Q: What does DFT-PBE give for Cs4GaPCl12 in R-3m?
A: The calculated band gap is 0.7 eV.

Q: What does MACE-MPA-0 (machine-learned potential) give for Ag2CuSn in P21/m ((010) plane strained biaxially by -0.75%)?
A: The volume is 18 Å³/atom.

Q: What does PBE+D3 give for ZnGeN2 in R3m (+2% uniaxial strain along [0001])?
A: The lowest optical phonon at the zone centre (negative if imaginary) is 118.2 cm⁻¹.

Q: What does DFT-PBEsol give for LiLaTi2O6 in I-42m (at 3 GPa) (remark: doubtful)?
A: The hole mass (harmonic mean over directions) is 2.441 m_e.

Task: estimate the GLLB-SC result for CdZn2Se3 in Cm (Imm2-type ordering).
Answer: calculated band gap 1.7 eV

Task: estimate the MS2 result for LaYSc2O6 in P4/mmm (remark: doubtful).
Answer: hole mass (harmonic mean over directions) 0.963 m_e

Task: estimate the r2SCAN+rVV10 result for orthorhombic perovskite lanthanum orthochromite (magnetic moments reversed on every other (010) plane) (remark: doubtful: it includes the strain energy of another functional's geometry).
Answer: energy relative to the ferromagnetic start -35.50 meV per Cr atom

Task: estimate the PET-OMat-S (machine-learned potential) result for Ga3PAsSb in P3m1.
Answer: shear modulus (Hill average) 33.79 GPa, Young's modulus (Hill average) 84.14 GPa, elastic constant C11 102.8 GPa, elastic constant C12 30.73 GPa, elastic constant C13 28.76 GPa and elastic constant C33 113.1 GPa

Q: What does GFN1-xTB (tight binding) give for a 2D slab of NbSSe (biaxial in-plane strain ε = -1%)?
A: The density of states within about 0.2 eV of the Fermi level is 1.513 states/eV per atom, the energy relative to the unstrained cell is 1.079 meV/atom and the mean in-plane stress, positive in tension is -0.714 N/m.

Q: What does PET-MAD-S 1.6 (machine-learned potential) give for Ta5NbC6 in Pmmm ((001) in-plane biaxial strain of +1.5%, no out-of-plane cell relaxation)?
A: The energy relative to the unstrained cell is 8.888 meV/atom and the mean in-plane stress, positive in tension is 8.237 GPa.

Q: What does LDA (VWN) give for epsilon-iron monosilicide (remark: doubtful: the gap is so narrow that the bands may be crossed or inverted)?
A: The calculated smallest direct gap is 0.149 eV.
As measured, it has a smallest direct gap of 0.07 eV (cubic FeSi (B20), single crystal, 7 K, spectroscopic ellipsometry).

Task: estimate the PET-OMAD-S+D3(BJ) (machine-learned potential) result for HfSSe in P3m1 ((0001) plane strained biaxially by +1%).
Answer: lowest optical phonon at the zone centre (negative if imaginary) 112.8 cm⁻¹

Task: estimate the PBEsol+U result for Ba2ZrTiO6 in P4mm (remark: doubtful).
Answer: hole mass (harmonic mean over directions) 1.196 m_e

Task: estimate the rSCAN result for ZrTa2NbN4 in Cmmm.
Answer: calculated band gap 0.0 eV

Q: What does PET-OMat-S (machine-learned potential) give for TaNbCN in Pmm2?
A: The formation energy is -0.8 eV/atom.

Task: estimate the PBE+rVV10L result for Cd2TiSnO6 in R3 (+1.6% biaxial strain in the (0001) plane, other dimensions held).
Answer: calculated band gap 2.0 eV